First-principles data

Formula; Symmetry; Case; Method; Remark; Electron affinity [eV]; measured
monoclinic Sn2 Te5(100) slab; C2/m, No. 12; SnTe-terminated, with Te beneath, from the bulk band edges; DFT-HSE06; -; 4.15; -
tetragonal As2 Cu1 Ga3 Te2(114) slab; P-4m2, No. 115; As2 Cu1 Ga3 Te2-terminated, with As2 Cu1 Ga3 Te2 beneath, from the bulk band edges; r2SCAN+rVV10; -; 4.26; -
rock-salt NaBr(110) slab; -; NaBr-terminated, with NaBr beneath, from the bulk band edges; r2SCAN+rVV10; -; 1.64; NaBr (Fm-3m): electron affinity 0.4 eV (experimental parameter quoted from the review by Poole et al.)
triclinic Fe4 Mn3 O24 V6(01-1) slab; P-1, No. 2; O-terminated, with half a layer of Mn2O2 and VO2 beneath, from the bulk band edges; DFT-HSE06; -; 4.89; -
B-Gd2O3(100) slab; -; O-terminated, with Gd beneath, from the bulk band edges; DFT-HSE06; -; 0.81; Gd2O3 (Ia-3): electron affinity 2.5 eV
triclinic MgV4O10·4H2O(101) slab; P-1, No. 2; OH-terminated, with H beneath, from the bulk band edges; DFT-HSE06; -; 3.57; -
Cs6GaSb3; P21/m; (100) surface, ending in Cs over Cs and Cs, from the bulk band edges; DFT-HSE06; -; 1.01; -
triclinic C10H12FeN6O2PdS4(10-1) slab; P-1, No. 2; terminated by N (out of CHN), with half a layer of H, half a layer of C, H, C, H (out of CHN), HS and O beneath, from the bulk band edges; r2SCAN+rVV10; -; 4.55; -
monoclinic O8 Sr2 V3(31-1) slab; C2/m, No. 12; O-terminated, with O and V beneath, from the bulk band edges; r2SCAN+U; -; 3.55; -
rhombohedral Cd4 Mg1 Te5(01-120) slab; R3m, No. 160; Cd4 Mg1 Te5-terminated, with Cd4 Mg1 Te5 beneath, from the bulk band edges; DFT-HSE06; -; 4.03; -
tetragonal Cu2 Ga1 In1 Se4(110) slab; I-4, No. 82; Se-terminated, with CuGa beneath, from the bulk band edges; DFT-r2SCAN; -; 4.78; -
Rb3CrF7; P4/mbm; (100) surface, ending in Rb over F, from the bulk band edges; r2SCAN+U; -; 5.36; -
monoclinic Ba1 F6 Ge2(001) slab; C2/c, No. 15; F-terminated, with F and F beneath, from the bulk band edges; DFT-HSE06; -; 1.57; -
tetragonal Ag2 Hg1 Si1 Te4(112) slab; I-42m, No. 121; terminated by 2 Te, with Te beneath, from the bulk band edges; DFT-HSE06; -; 4.85; -
orthorhombic C2 Ca1 O4(301) slab; Pmna, No. 53; CaCO2-terminated, with CO2 beneath, from the bulk band edges; DFT-r2SCAN; -; 3.28; -
ZrVO4; C2/m; (010) surface, ending in ZrVO4 over ZrVO4, from the bulk band edges; r2SCAN+U; -; 4.02; -
Ag2Ga2TeSe3; C2; (001) surface, ending in Ag over Te, from the bulk band edges; r2SCAN+rVV10; -; 4.45; -
orthorhombic Ba1 O7 Si2 Zn2(111) slab; Cmcm, No. 63; Ba-terminated, with 2 O beneath, from the bulk band edges; DFT-r2SCAN; -; 1.73; -
orthorhombic Ag2 Hg1 S4 Si1(110) slab; Pmn2_1, No. 31; Hg-terminated, with S beneath, from the bulk band edges; DFT-r2SCAN; -; 4.59; -
orthorhombic As1 Ca1 Sb1 Sr1 Zn1(010) slab; Cmc2_1, No. 36; Sr-terminated, with As beneath, from the bulk band edges; DFT-HSE06; -; 1.47; -
monoclinic Ho3 Pr1 S6(100) slab; P2_1/m, No. 11; S-terminated, with Ho beneath, from the bulk band edges; DFT-HSE06; 4f levels left out; 3.88; -
tetragonal As2 Mg1(100) slab; I4_122, No. 98; terminated by 2 As, with As beneath, from the bulk band edges; DFT-HSE06; -; 4.44; -
tetragonal Cd1 Hg2 Mg1 Te4(110) slab; I-42m, No. 121; MgCdTe2-terminated, with Hg2Te2 beneath, from the bulk band edges; r2SCAN+rVV10; -; 4.61; -
trigonal Ca2 O3 V1(10-12) slab; P-3m1, No. 164; Ca2 O3 V1-terminated, with Ca2 O3 V1 beneath, from the bulk band edges; DFT-HSE06; -; -0.73; -